{"compound": "Ga2Pd6La3", "space_group": "#229", "method": "r²SCAN", "remark": "the magnetic order is undecided", "net magnetization [Bohr magnetons per atom]": 0.0}
{"compound": "rock-salt potassium bromide", "method": "r2SCAN+rVV10", "net magnetization [Bohr magnetons per atom]": 0.0}
{"compound": "GdK2Cl5", "space_group": "#62", "method": "r2SCAN+rVV10", "remark": "the magnetic order is undecided", "net magnetization [Bohr magnetons per atom]": 0.9}
{"compound": "Sc2O3", "space_group": "R-3c", "method": "r²SCAN", "net magnetization [Bohr magnetons per atom]": 0.0}
{"compound": "CuIn3P2Se2", "space_group": "P-4m2", "method": "r²SCAN", "net magnetization [Bohr magnetons per atom]": 0.0}
{"compound": "Mg3La2SrSb2O12", "space_group": "#1", "method": "r2SCANh", "net magnetization [Bohr magnetons per atom]": 0.0}
{"compound": "Ga3Co2", "space_group": "#164", "method": "r²SCAN", "remark": "the magnetic order is undecided", "net magnetization [Bohr magnetons per atom]": 0.3}
{"compound": "Cu2ZnSiTe3S", "space_group": "P1", "method": "r2SCAN+rVV10", "net magnetization [Bohr magnetons per atom]": 0.0}
{"compound": "Hf4TaN4", "space_group": "I4/m", "method": "r2SCAN+rVV10", "net magnetization [Bohr magnetons per atom]": 0.0}
{"compound": "Fe2DyGe2", "space_group": "#139", "observed": "saturation moment per atom = 2.04 μB (in a saturating field, along c, 2 K, SQUID magnetisation at 55 kOe)", "method": "r²SCAN", "remark": "4f moments left out", "net magnetization [Bohr magnetons per atom]": 1.1}
{"compound": "W2Ti3O12", "space_group": "#60", "method": "r2SCANh", "net magnetization [Bohr magnetons per atom]": 0.0}
{"compound": "ZnAgSr3", "space_group": "#11", "method": "GGA-PBEsol", "net magnetization [Bohr magnetons per atom]": 0.0}
{"compound": "Zr4CuGe", "space_group": "I422", "method": "r²SCAN", "net magnetization [Bohr magnetons per atom]": 0.0}
{"compound": "Y8Ge5Sb", "space_group": "#82", "method": "r²SCAN", "remark": "the magnetic order is undecided", "net magnetization [Bohr magnetons per atom]": 0.1}
{"compound": "Sn3Ti5O", "space_group": "#193", "method": "GGA-PBEsol", "net magnetization [Bohr magnetons per atom]": 0.0}
{"compound": "FeB-type PtY", "space_group": "#62", "method": "r2SCAN+rVV10", "net magnetization [Bohr magnetons per atom]": 0.0}